Calculated properties

SrZn2Sb2 (space group P-3m1, No. 164), (0001)-plane biaxial strain: +4.5%, cell clamped out of plane
functional: PBE
remark: doubtful
density of states within about 0.2 eV of the Fermi level: 0.078 states/eV per atom

MgBe7 (space group P-6m2, No. 187)
functional: PET-OMAD-S (machine-learned potential)
volume: 10 Å³ per atom

Ag2CuTi (space group P3m1, No. 156)
functional: PET-OMat-S (machine-learned potential)
bulk modulus: 100 GPa

body-centered cubic vanadium metal, (001)-plane biaxial strain: +1%, cell clamped out of plane
functional: r2SCAN
remark: doubtful
resistivity from phonons at 300 K (in the basal plane): 32.53 μΩ cm
resistivity from phonons at 300 K (along c): 32.18 μΩ cm
electron-phonon coupling constant λ: 1.903
electrons' mean free path at 300 K: 1.278 nm
measured: unstrained V (Im-3m): resistivity 19.6 μΩ cm (electrical conductivity), resistivity 19.7 μΩ cm (293 K), electron–phonon coupling constant 0.82 (inversion of superconducting tunnelling spectra)